According to DFT-r2SCAN, NiAs-type IrTe has a bulk modulus of 158 GPa.
At the DFT-r2SCAN level, BaLa2Cu2O6 (I4/mmm) shows a calculated band gap of 0.57 eV.
At the DFT-r2SCAN level, Cu3Sn (Pm-3m) shows a bulk modulus of 126 GPa. Experiment gives Cu3Sn (Pmmn) a bulk modulus of 113.8 GPa (ultrasonic pulse-echo).
According to r²SCAN+rVV10 fit to orders, CsNaMn2As2 (P4/nmm) (transition: Néel) has a mean-field Néel temperature by the fit to orders of 1335 K, a Curie-Weiss temperature by the fit to orders of -2131 K, a magnon bandwidth by the fit to orders of 157 meV and a magnon speed by the fit to orders of 47.6 km/s.